DFT results

SevenNet-0 (machine-learned potential) run on NiCo2AgAl2 (space group P-4m2) finished: formation energy = 0.18 eV per atom
r2SCAN run on Ba4Bi2PN (space group Amm2) finished: formation energy = -0.79 eV per atom
LAK run on W2Sn2S7Se (space group Pm) (remark: doubtful: it includes the strain energy of another functional's geometry) finished: formation energy = -0.29 eV per atom
PBEsol run on RuGa2 (space group Fddd) finished: formation energy = -0.44 eV per atom; vs lab value: formation enthalpy = -123 kJ/mol (give or take 0.017, by direct synthesis calorimetry)